DFT results

crystal  symmetry  case  functional  remark  result  experiment
SnZnMgO$_4$  Imma, orthorhombic  -  SevenNet-l3i5 (machine-learned potential)  -  bulk modulus K 139 GPa  -
ordered CdS$_{0.25}$Se$_{0.75}$  R3m, rhombohedral  -  PW91  -  cell volume per atom 28.8 Å3/atom  -
MoW$_2$O$_9$  Cmmm, orthorhombic  -  DFT (r2SCAN)  doubtful: it includes the strain energy of another functional's geometry  formation energy -2.15 eV atom⁻¹  -
AlVO$_3$  R$\bar{3}$, rhombohedral  -  MACE-MPA-0 (machine-learned potential)  -  cell volume per atom 9.6 Å3/atom  -
C15 Cr$_2$Zr  -  -  DFT (PBE)  -  electronic density of states near the Fermi level (within about 0.2 eV) 0.663 states/eV per atom  -
lead metastannate  Imma, orthorhombic  -  DFT (PBEsol)  -  calculated density 9.185 g/cc; mean nearest-neighbour (NN) spacing 2.172 angstrom; cell parameter a 5.754 angstrom; b-axis length 8.070 angstrom; c-axis lattice parameter 5.823 angstrom; average distance from the Pb site to its 5 nearest neighbors 2.579 angstrom  PbSnO3 (phase not stated): density 8.1 g/cm³
3R-MoSSe  -  -  GW (G₀W₀@PBEsol)  -  calculated minimum direct band gap 2.067 eV  -
In3Cu5O4  Pm  at 6 GPa  DFT (PBEsol)  -  calculated E$_g$ 0.00 eV  -
MgO  Fm-3m  -1.6% biaxial strain in the (001) plane  DFT (PBE)  without LO-TO splitting  ω$_{max}$(Γ) 422 1/cm  unstrained MgO (rocksalt, Fm-3m): highest zone-centre phonon 396 cm⁻¹ (single crystal, 300 K, infrared spectroscopic ellipsometry)
FePd$_3$  Pm$\bar{3}$m, cubic  on the lattice of Ni3Fe  DFT (PBE)  -  magnetization M 0.94 Bohr magnetons per atom  unstrained FePd3 (phase not stated): saturation moment per atom 1.09 μB (atomically ordered, extrapolated to 0 K and infinite field, magnetic induction)
Sn2Hf2TeS3Se4  -  2D slab  DFT (r2SCAN)  -  calculated E$_g$ 0.32 eV  -
ordered Mg$_{0.5}$Cd$_{0.5}$SnO$_3$  R3, rhombohedral  at 8 GPa  DFT (PBE)  -  m$_e$* 0.24 m₀  -
GaAuScY  P$\bar{4}$3m, cubic  -1.6% biaxial strain in the (001) plane  PET-OMAD-S (machine-learned potential)  -  cell volume per atom 20.3 Å3/atom  -
ordered AlAs$_{0.75}$Sb$_{0.25}$  Cm, monoclinic  -  MS2  doubtful  m$_e$* 0.33 m₀  -
ordered Mg$_{0.5}$Cd$_{0.25}$Zn$_{0.25}$O  P3m1, trigonal  P3m1 order with 20% unlike pairs  SevenNet-0 (machine-learned potential)  -  cell volume per atom 13.4 Å3/atom  -
ordered PbZr$_{0.5}$Ti$_{0.5}$O$_3$  P4mm, tetragonal  -1.5% biaxial strain in the (001) plane  DFT-LDA  -  energy relative to the unstrained structure 4.188 meV/atom; mean in-plane stress (negative in compression) -3.208 GPa  -
ScGaS$_3$  -  free-standing 2D crystal  DFT-LDA  -  CBM depth below vacuum 5.85 eV  -
ordered In$_{0.25}$Ga$_{0.25}$Al$_{0.5}$N  P3m1, trigonal  -0.5% uniaxial strain along [1-100]  DFT (PBEsol)  -  cell parameter a 3.212 angstrom; c-axis lattice parameter 10.58 angstrom; calculated density 5.157 g/cc; mean nearest-neighbour (NN) spacing 1.927 angstrom; minimum first-shell coordination distance d$_{min}$ of N 1.869 angstrom; maximum first-shell bond length around nitrogen 2.180 angstrom  -
RhMn$_3$N  Pm$\bar{3}$m, cubic  at 3 GPa  DFT (r2SCAN)  -  calculated E$_g$ 0.00 eV  -
gallium phosphide  P$\bar{6}$m2, hexagonal  -  PET-OMAD-S (machine-learned potential)  -  G$_{Hill}$ 21.62 GPa; E$_{VRH}$ 59.65 GPa; ΔE relative to the ZB phase 477.4 meV/atom; Poisson's ratio ν$_H$ in the Hill approximation 0.379; polycrystalline P-wave velocity 4.768 km s⁻¹; transverse elastic wave velocity in the polycrystal 2.103 km s⁻¹  GaP (F-43m): shear modulus 56 GPa (polycrystal, 298 K), Young's modulus 140 GPa, Poisson's ratio 0.31 (single crystal), longitudinal speed of sound 6.33 km/s, transverse speed of sound 3.75 km/s
HFeSe$_2$  Pnnm, orthorhombic  -  PET-OMat-S (machine-learned potential)  -  bulk modulus K 109 GPa  -
SrLa2HfO6  P21/c  +1.2% shear strain between [001] and [010]  MACE-MPA-0 (machine-learned potential)  -  energy relative to the unstrained structure 0.339 meV/atom; shear stress σ$_s$ 0.582 GPa  -
Sr3ZrHfTiO9  Amm2  +1.5% biaxial strain in the (100) plane, other dimensions held  DFT-LDA  -  directional harmonic mean hole mass ⟨1/m$_h$*⟩⁻¹ 1.369 m₀; energy relative to the unstrained structure 7.229 meV/atom; mean in-plane stress (negative in compression) 6.080 GPa  -
Janus SnSSe  P3m1  +3.6% uniaxial strain along [11-20]  PBE+D3  -  m$_e$* 0.36 m₀  -
ordered Sn$_{0.5}$Si$_{0.5}$O$_2$  Pmma, orthorhombic  at 4.5 GPa  GLLB-SC  doubtful  directional harmonic mean hole mass ⟨1/m$_h$*⟩⁻¹ 1.591 m₀  -
Cr$_4$InAuS$_8$  F$\bar{4}$3m, cubic  -  HSEsol  -  maximum site-projected spin moment 2.798 Bohr magnetons  -
BaSrPb2O6  Cmmm  -  DFT (r2SCAN)  -  calculated minimum direct band gap 0.413 eV  -
TiSi$_6$C$_7$  R3m, rhombohedral  +0.75% uniaxial strain along [0001]  rSCAN  -  m$_e$* 1.01 m₀  -
CuNiV  Imm2, orthorhombic  -  DFT (r2SCAN)  -  total density of states (TDOS) at E$_F$ 0.608 states/eV per atom; Fermi-surface average of v$_F$ 3.900 10⁵ m/s  -
MgZnS2  P-4m2  -  DFT (PBEsol)  -  calculated density 3.062 g/cc; mean nearest-neighbour (NN) spacing 2.362 angstrom; cell parameter a 3.884 angstrom; c-axis lattice parameter 5.531 angstrom; average distance from the S site to its 4 nearest neighbors 2.385 angstrom  -
Fe$_3$C$_2$  I4/mmm, tetragonal  +1.5% biaxial strain in the (001) plane  DFT (PBE)  -  magnetization M 0.85 Bohr magnetons per atom  -
NiSrK$_2$N$_6$O$_{12}$  Fm$\bar{3}$, cubic  at 4.5 GPa  DFT (PBEsol)  -  calculated E$_g$ 0.79 eV  -